Calculated properties

Calculations on CdTi2H2 (space group No. 139) with rev-vdW-DF2 yield a theoretical band gap of 0.00 eV. With DFT-HSE06, we obtain for In2Po2Te (space group R3m) a theoretical band gap of 0.27 eV. With DFT-r2SCAN, we obtain for W5TaB2H (space group No. 8) (NSP calculation) a theoretical band gap of 0.00 eV. With DFT-HSE06, we obtain for Sr2BN2(N3) (space group R-3m) a theoretical band gap of 3.30 eV. Calculations on CdBaOTe (space group No. 186) with HSEsol yield a theoretical band gap of 2.49 eV. Calculations on PtScF6 (space group P-1) with DFT-HSE06 yield a theoretical band gap of 2.92 eV. Calculations on ScTl2KF6 (space group No. 148) with DFT-HSE06 yield a theoretical band gap of 5.86 eV. Calculations on Li2RuTaO6 (space group Pc) with DFT-r2SCAN yield a theoretical band gap of 0.71 eV. Calculations on chalcopyrite BeSnAs2 (space group I-42d) with DFT-HSE06 yield a theoretical band gap of 1.34 eV. Calculations on rubidium iodide (space group No. 87) with DFT-HSE06 yield a theoretical band gap of 4.67 eV. Measurements on RbI (rocksalt, Fm-3m) find a band gap of 6.1 eV. Calculations on Mn3SeS2 (space group No. 189) with r2SCAN+rVV10 yield a theoretical band gap of 1.01 eV. With DD-r2SCANH with spin-orbit coupling, we obtain for PdCl3 (space group C2/c) a theoretical band gap of 1.04 eV. With DFT-r2SCAN, we obtain for Li9Np2N8 (space group I4/mmm) a theoretical band gap of 0.00 eV. Calculations on Bi2PtPdLa2 (space group No. 115) with DFT-HSE06 yield a theoretical band gap of 0.27 eV. Calculations on Cr2Al5TlO12 (space group No. 148) with r2SCAN+rVV10 yield a theoretical band gap of 0.40 eV. With DFT-HSE06, we obtain for CsLuF4 (space group P4/mbm) a theoretical band gap of 8.00 eV. With r2SCAN+U, we obtain for Fe2BeSCl4 (space group No. 141) a theoretical band gap of 2.76 eV. Calculations on CsKSrSn4 (space group R3m) with DFT-PBE yield a theoretical band gap of 0.59 eV. With DFT-HSE06, we obtain for TiAg2Li2S4 (space group No. 121) a theoretical band gap of 2.50 eV. With DFT-r2SCAN, we obtain for SnHfSeS2 (space group No. 62) a theoretical band gap of 1.21 eV. With r2SCANh, we obtain for CuLi5O3 (space group No. 10) a theoretical band gap of 2.92 eV. With r2SCAN+rVV10, we obtain for Rb3TlBr6 (space group R-3c) a theoretical band gap of 1.29 eV. With r2SCAN+D4, we obtain for PtIBr (space group No. 156) a theoretical band gap of 1.18 eV. Calculations on potassium cyanide (space group No. 11) with DFT-r2SCAN yield a theoretical band gap of 5.24 eV. Calculations on rock-salt gadolinium bismuthide with DFT-HSE06 yield a theoretical band gap of 0.00 eV. With DFT-HSE06, we obtain for Bi3La2Cs3 (space group No. 59) a theoretical band gap of 0.88 eV. With DFT-HSE06, we obtain for Al3ZnNaAs4 (space group No. 215) a theoretical band gap of 1.98 eV. Calculations on BaSb2O4 (space group No. 4) with DFT-r2SCAN yield a theoretical band gap of 3.43 eV. With DFT-HSE06, we obtain for CuTeI (space group No. 76) a theoretical band gap of 1.41 eV. In the lab, CuTeI (I41/amd) shows an optical gap of 1.4 eV (single crystal, 298 K, spectral reflectance). Calculations on laurionite-type barium hydroxide iodide with r2SCAN+rVV10 yield a theoretical band gap of 4.71 eV. Calculations on magnesium tungstate (space group No. 63) with DFT-HSE06 yield a theoretical band gap of 6.34 eV. Experiment gives MgWO4 (wolframite, P2/c) a band gap of 4.06 eV (direct, optical absorption). Calculations on WTeO6 (space group No. 148) with DFT-HSE06 yield a theoretical band gap of 3.39 eV.